DFT results

FeCoPtNi (No. 119) / r²SCAN+rVV10 / magnetic moment: 1.51 μB/atom; vs measured: FeCoPtNi (alloy, Fm-3m): saturation moment per atom = 1.452 μB (50 K, isothermal magnetization)
Ir₂Ni₅Pt₇Ag₂ (No. 121) / r²SCAN (remark: doubtful) / magnetic moment: 0.53 μB/atom
FePt₅(101̄0) surface (No. 189), film thickness 12.4 Å / LDA / magnetic moment: 0.77 μB/atom
NiWO4 (P2/c), (110) surface, 3.5 Å film / r²SCAN (remark: not the ground state) / magnetic moment: 0.33 μB/atom
BiMnSe₃ (No. 11) / HISS / magnetic moment: 0.79 μB/atom
LiFeSn₂O₆ (No. 146) / LDA+SOC / magnetic moment: 0.50 μB/atom
NiRh₇Pd₂ (No. 5) / r²SCAN / magnetic moment: 0.34 μB/atom
NiAu, slab cut parallel to the (001) plane, thickness t ≈ 14 Å / HSE06 / magnetic moment: 0.38 μB/atom
Mn₄RhAu₃Sb₄ (No. 215) / LAK / magnetic moment: 1.52 μB/atom
Rh₃Ni (No. 69) / HSEsol / magnetic moment: 0.54 μB/atom
CaIrFeGe₂(100) surface (No. 119), film thickness 6.1 Å / HSE06 / magnetic moment: 0.54 μB/atom
InMnGaF6 (P312), (11-20) surface, 10.9 Å film / r²SCAN / magnetic moment: 0.56 μB/atom